According to r²SCAN, AlTiHf (No. 194) has a volume of 18.1 Å³/atom.
According to r²SCAN, ZrInCoSe3 (No. 63) has a volume of 23.3 Å³/atom.
According to r²SCAN+rVV10, C7H10N2O2 (No. 2) has a volume of 8.3 Å³/atom. Experimentally, it has a volume of 9.67 Å³/atom (293 K, diffraction).
According to r²SCAN, AuNi4La2Sb3 (No. 115) has a volume of 19.8 Å³/atom.
According to r²SCAN+rVV10, HgK6Se4 (No. 186) has a volume of 32.9 Å³/atom.
At the r²SCAN+rVV10 level, CuZn2SnSe4 (I-42m) shows a volume of 24.1 Å³/atom.
At the r²SCAN+U level, PuSr2KO5 (No. 71) shows a volume of 17.6 Å³/atom.
At the r²SCAN level, AuPtPdY (No. 47) shows a volume of 17.8 Å³/atom.
According to r²SCAN, ZrInS2 (No. 164) has a volume of 23.4 Å³/atom.
According to r²SCAN, HoBaIO6 (No. 149) has a volume of 16.8 Å³/atom.
At the r²SCAN level, Mg5PdIn6 (Immm) shows a volume of 21.6 Å³/atom.
According to r²SCAN, MgO (Ibam) has a volume of 11.3 Å³/atom. Measurements on MgO (Fm-3m) find a volume of 9.31 Å³/atom (296 K, diffraction).
According to r²SCAN, CoRh2Ge4 (C2/m) has a volume of 16.1 Å³/atom.
At the r²SCAN level, Pt3NiCa2Ge4 (No. 115) shows a volume of 18.2 Å³/atom.
According to r²SCAN, SnAg3Y2Se6 (No. 12) has a volume of 23.9 Å³/atom.
At the r²SCAN+rVV10 level, TlTaS4 (C2/c) shows a volume of 25.3 Å³/atom.